First-principles data

SrMgAu2Ge2 (space group P-3m1), (11-20) surface, 11.1 Å film | PET-MAD-S 1.6 (machine-learned potential) | surface energy: 0.82 J m-2
tetragonal BaRuIrGe2 (space group No. 119), (100) face, thickness t = 4.3 Å | r2SCAN | surface energy: 1.45 J m-2
MgBeSe2 (space group Cm) | HISS (remark: doubtful) | CBM effective mass: 0.41 m0
3R beta-CuCNS (space group No. 160), Al_{C} defect, site fraction 1/13 | PBEsol | calculated maximum bandgap in the neighbourhood of the Fermi energy: 1.034 eV | calculated energy gap between occupied and unoccupied states: 0.102 eV [expt.: undoped CuCNS (beta, hexagonal (rhombohedral), R3m): band gap 3.6 eV (powder, UV-visible absorption)]